Calculated properties

We ran RPBE on BaMgF4 (Cmc21) and found that its polycrystalline shear modulus G is 24.7 GPa, its Young's modulus (isotropic average) is 63.7 GPa, its aggregate Poisson's ratio is 0.290, its second-order elastic constant C11 is 106 GPa, its second-order elastic constant C12 is 28.7 GPa and its second-order elastic constant C13 is 54.0 GPa. As measured, BaMgF4 (Cmc21) has a shear modulus of 33.18 GPa (orthorhombic, 293 K, Hill average of measured single-crystal constants, ultrasonic pulse) and a Poisson's ratio of 0.269 (orthorhombic, 293 K, Hill average of single-crystal constants, ultrasonic pulse).
We ran PBE+D3 on rock-salt BaSe (Fm-3m) and found that its polycrystalline shear modulus G is 22.4 GPa, its Young's modulus (isotropic average) is 56.3 GPa, its aggregate Poisson's ratio is 0.260, its second-order elastic constant C11 is 92.4 GPa, its second-order elastic constant C12 is 12.4 GPa and its second-order elastic constant C13 is 12.4 GPa.
We ran vdW-DF-cx on antifluorite Na2S (Fm-3m) and found that its polycrystalline shear modulus G is 17.7 GPa, its Young's modulus (isotropic average) is 43.8 GPa, its aggregate Poisson's ratio is 0.238, its second-order elastic constant C11 is 52.8 GPa, its second-order elastic constant C12 is 15.3 GPa and its second-order elastic constant C13 is 15.3 GPa. As measured, it has a C11 of 81.4 GPa (antifluorite) and a C12 of 33.4 GPa (antifluorite).
When monoclinic Mg7Si4O16H2 (C2) is calculated with revPBE+D3, the polycrystalline shear modulus G is 90.9 GPa, the Young's modulus (isotropic average) is 224 GPa and the aggregate Poisson's ratio is 0.232.
We ran BLYP on AlB2-type VB2 and found that its polycrystalline shear modulus G is 213 GPa, its Young's modulus (isotropic average) is 501 GPa, its aggregate Poisson's ratio is 0.179, its second-order elastic constant C11 is 632 GPa, its second-order elastic constant C12 is 114 GPa and its second-order elastic constant C13 is 113 GPa. In experiments on VB2 (P6/mmm), the Young's modulus is 510 GPa.
When tetragonal InCuTe2 (I-42d) is calculated with GGA-PBE, the polycrystalline shear modulus G is 19.5 GPa, the Young's modulus (isotropic average) is 50.7 GPa, the aggregate Poisson's ratio is 0.302, the second-order elastic constant C11 is 59.1 GPa, the second-order elastic constant C12 is 35.1 GPa and the second-order elastic constant C13 is 34.4 GPa. Experiment gives it a Young's modulus of 64 GPa (chalcopyrite, ultrasound) and a Poisson's ratio of 0.313.
When rutile (TiO2) is calculated with BLYP, the polycrystalline shear modulus G is 108 GPa, the Young's modulus (isotropic average) is 274 GPa, the aggregate Poisson's ratio is 0.266, the second-order elastic constant C11 is 247 GPa, the second-order elastic constant C12 is 152 GPa and the second-order elastic constant C13 is 138 GPa. Experimentally, it has a shear modulus of 113.1 GPa (rutile), a Young's modulus of 282 GPa (rutile, polycrystal, 298 K), a Poisson's ratio of 0.278 (rutile), a C11 of 273 GPa (rutile, single crystal, 293 K), a C12 of 176 GPa (rutile, single crystal, 293 K) and a C13 of 149 GPa (rutile, single crystal, 293 K).
When monoclinic EuPO4 (P2_1/c) is calculated with r²SCAN+D3, the polycrystalline shear modulus G is 62.0 GPa, the Young's modulus (isotropic average) is 159 GPa, the aggregate Poisson's ratio is 0.282, the second-order elastic constant C11 is 254 GPa, the second-order elastic constant C12 is 65.5 GPa and the second-order elastic constant C13 is 70.7 GPa. Measurements on it find a shear modulus of 62 GPa (polycrystal) and a Young's modulus of 162 GPa (polycrystal).
When α-BeH2 (Ibam) is calculated with LDA, the polycrystalline shear modulus G is 30.7 GPa, the Young's modulus (isotropic average) is 70.0 GPa, the aggregate Poisson's ratio is 0.139, the second-order elastic constant C11 is 65.1 GPa, the second-order elastic constant C12 is 5.4 GPa and the second-order elastic constant C13 is 5.0 GPa.
We ran SCAN on cubic ZnSe and found that its polycrystalline shear modulus G is 30.7 GPa, its Young's modulus (isotropic average) is 79.7 GPa, its aggregate Poisson's ratio is 0.298, its second-order elastic constant C11 is 90.4 GPa, its second-order elastic constant C12 is 53.3 GPa and its second-order elastic constant C13 is 53.3 GPa. In the lab, it shows a shear modulus of 29.1 GPa, a Young's modulus of 70 GPa, a Poisson's ratio of 0.28 (zinc blende), a C11 of 80.96 GPa (single crystal) and a C12 of 48.8 GPa (cubic ZnS structure).
We ran r²SCAN0 on cubic AlSb and found that its polycrystalline shear modulus G is 35.1 GPa, its Young's modulus (isotropic average) is 88.1 GPa, its aggregate Poisson's ratio is 0.255, its second-order elastic constant C11 is 92.7 GPa, its second-order elastic constant C12 is 43.5 GPa and its second-order elastic constant C13 is 43.5 GPa. Measurements on AlSb (F-43m) find a shear modulus of 31.1 GPa (zincblende, isotropic polycrystal average), a Young's modulus of 79.4 GPa (zincblende, isotropic polycrystal average), a Poisson's ratio of 0.268 (isotropic average of measured elastic constants), a C11 of 87.65 GPa and a C12 of 43.41 GPa (zinc blende, 300 K).
When hübnerite (WMnO4) is calculated with MS2, the polycrystalline shear modulus G is 57.3 GPa, the Young's modulus (isotropic average) is 151 GPa, the aggregate Poisson's ratio is 0.316, the second-order elastic constant C11 is 199 GPa, the second-order elastic constant C12 is 92.9 GPa and the second-order elastic constant C13 is 106 GPa.
We ran r²SCANh on orthorhombic BaSO4 (Pnma) and found that its polycrystalline shear modulus G is 20.6 GPa, its Young's modulus (isotropic average) is 55.5 GPa, its aggregate Poisson's ratio is 0.344, its second-order elastic constant C11 is 98.1 GPa, its second-order elastic constant C12 is 52.3 GPa and its second-order elastic constant C13 is 35.2 GPa. Experimentally, it has a shear modulus of 22 GPa (barite), a Young's modulus of 57.8 GPa (barite, polycrystal, natural massive barite) and a Poisson's ratio of 0.31 (barite, isotropic polycrystal average).
We ran PBE+D3 on magnetite (Fe3O4) (Fd-3m) (remark: D3 may have made this false) and found that its polycrystalline shear modulus G is 54.5 GPa, its Young's modulus (isotropic average) is 148 GPa, its aggregate Poisson's ratio is 0.359, its second-order elastic constant C11 is 238 GPa, its second-order elastic constant C12 is 144 GPa and its second-order elastic constant C13 is 144 GPa. In the lab, it shows a shear modulus of 60.3 GPa (magnetite, inverse spinel, single crystal, VRH average from single-crystal constants, GHz ultrasonic interferometry), a Young's modulus of 219 GPa (magnetite), a Poisson's ratio of 0.26 (magnetite, isotropic mean value for mineral), a C11 of 270 GPa (magnetite, spinel, single crystal, 298 K) and a C12 of 106 GPa (magnetite, single crystal, 298 K).
We ran optB86b-vdW on dhcp La (P6_3/mmc) and found that its polycrystalline shear modulus G is 17.8 GPa, its Young's modulus (isotropic average) is 43.8 GPa, its aggregate Poisson's ratio is 0.233, its second-order elastic constant C11 is 53.3 GPa, its second-order elastic constant C12 is 19.5 GPa and its second-order elastic constant C13 is 10.3 GPa. As measured, it has a shear modulus of 14.9 GPa (dhcp), a Young's modulus of 39 GPa (298 K) and a Poisson's ratio of 0.288 (A3 (hexagonal)).
When AlB2-type ScB2 (P6/mmm) is calculated with rVV10, the polycrystalline shear modulus G is 192 GPa, the Young's modulus (isotropic average) is 431 GPa, the aggregate Poisson's ratio is 0.123, the second-order elastic constant C11 is 490 GPa, the second-order elastic constant C12 is 50.5 GPa and the second-order elastic constant C13 is 68.7 GPa. Measurements on it find a Young's modulus of 480 GPa (experiment quoted from Levchenko et al.).
When spinel ZnGa2O4 (Fd-3m) is calculated with BEEF-vdW, the polycrystalline shear modulus G is 76.7 GPa, the Young's modulus (isotropic average) is 199 GPa, the aggregate Poisson's ratio is 0.294, the second-order elastic constant C11 is 224 GPa, the second-order elastic constant C12 is 130 GPa and the second-order elastic constant C13 is 130 GPa. When it is measured, the Young's modulus is 227 GPa (polycrystal).
We ran r²SCAN+rVV10 on Ca4Al6WO16 (I-43m) and found that its polycrystalline shear modulus G is 36.0 GPa, its Young's modulus (isotropic average) is 95.3 GPa, its aggregate Poisson's ratio is 0.323, its second-order elastic constant C11 is 114 GPa, its second-order elastic constant C12 is 77.3 GPa and its second-order elastic constant C13 is 77.3 GPa.
When dolomite CaMg(CO3)2 (R-3) is calculated with GGA-PBEsol, the polycrystalline shear modulus G is 45.2 GPa, the Young's modulus (isotropic average) is 117 GPa, the aggregate Poisson's ratio is 0.295, the second-order elastic constant C11 is 202 GPa, the second-order elastic constant C12 is 70.1 GPa and the second-order elastic constant C13 is 60.4 GPa. As measured, it has a shear modulus of 45.7 GPa (dolomite, 298 K, Voigt-Reuss-Hill average), a Young's modulus of 116.6 GPa (dolomite), a Poisson's ratio of 0.295 (dolomite), a C11 of 205 GPa (dolomite), a C12 of 71 GPa (ultrasonic) and a C13 of 57.4 GPa (dolomite, 298 K).
We ran BEEF-vdW on NiO (Fm-3m) and found that its polycrystalline shear modulus G is 76.6 GPa, its Young's modulus (isotropic average) is 201 GPa, its aggregate Poisson's ratio is 0.314, its second-order elastic constant C11 is 318 GPa, its second-order elastic constant C12 is 111 GPa and its second-order elastic constant C13 is 111 GPa. Measurements on it find a shear modulus of 90.77 GPa (single crystal, 298 K), a Young's modulus of 220 GPa (298 K, fully dense), a Poisson's ratio of 0.28 (single crystal, 298 K), a C11 of 270 GPa and a C12 of 125 GPa (NaCl-type, 296 K).
When rock-salt AgCl (Fm-3m) is calculated with revPBE+D3, the polycrystalline shear modulus G is 7.45 GPa, the Young's modulus (isotropic average) is 21.3 GPa, the aggregate Poisson's ratio is 0.427, the second-order elastic constant C11 is 73.9 GPa, the second-order elastic constant C12 is 35.5 GPa and the second-order elastic constant C13 is 35.5 GPa. As measured, AgCl (Fm-3m) has a shear modulus of 7.94 GPa (rock salt, 295 K, Hill average of single-crystal elastic constants, ultrasonic pulse), a Young's modulus of 20 GPa, a Poisson's ratio of 0.41 (cerargyrite), a C11 of 60.1 GPa (single crystal, 293 K, ultrasonic) and a C12 of 36.2 GPa (NaCl type, single crystal, 298 K).
We ran optB88-vdW on CaIrO3 (Cmcm) and found that its polycrystalline shear modulus G is 75.7 GPa, its Young's modulus (isotropic average) is 197 GPa, its aggregate Poisson's ratio is 0.305, its second-order elastic constant C11 is 376 GPa, its second-order elastic constant C12 is 99.9 GPa and its second-order elastic constant C13 is 76.7 GPa.
When Be2SiO4 (R-3) is calculated with BEEF-vdW, the polycrystalline shear modulus G is 95.1 GPa, the Young's modulus (isotropic average) is 241 GPa, the aggregate Poisson's ratio is 0.267, the second-order elastic constant C11 is 302 GPa, the second-order elastic constant C12 is 129 GPa and the second-order elastic constant C13 is 78.9 GPa. As measured, it has a shear modulus of 98.9 GPa (phenacite, single crystal, 298 K, isotropic average), a C11 of 341.9 GPa, a C12 of 148 GPa (phenacite, single crystal, 298 K) and a C13 of 136 GPa.
When rock-salt MgO is calculated with r²SCAN0, the polycrystalline shear modulus G is 144 GPa, the Young's modulus (isotropic average) is 340 GPa, the aggregate Poisson's ratio is 0.182, the second-order elastic constant C11 is 334 GPa, the second-order elastic constant C12 is 99.7 GPa and the second-order elastic constant C13 is 99.7 GPa. In the lab, it shows a shear modulus of 128 GPa, a Young's modulus of 332 GPa (Kodak Irtran 5), a Poisson's ratio of 0.18 (rock salt, 293 K), a C11 of 293 GPa (cubic, single crystal, 298 K) and a C12 of 95.1 GPa (293 K).